DFT results

GGA-PBEsol run on tetragonal PdBi2, compare: structure finished: band gap in PBEsol = 0.00 eV; vs experiment: band gap 0 eV (a metal, no gap)
GGA-PBEsol run on Heusler MgNi2Sn, compare: unasked finished: band gap in PBEsol = 0.00 eV
GGA-PBEsol run on Heusler DyPd2Bi, compare: mixture (remark: 4f levels left out) finished: band gap in PBEsol = 0.00 eV
GGA-PBEsol run on LiCu2Si (Fm-3m, cubic), compare: elements finished: band gap in PBEsol = 0.00 eV
GGA-PBEsol run on δ-tantalum nitride, compare: structure finished: band gap in PBEsol = 0.00 eV; vs experiment: band gap 0 eV (NaCl type, a metal, no gap)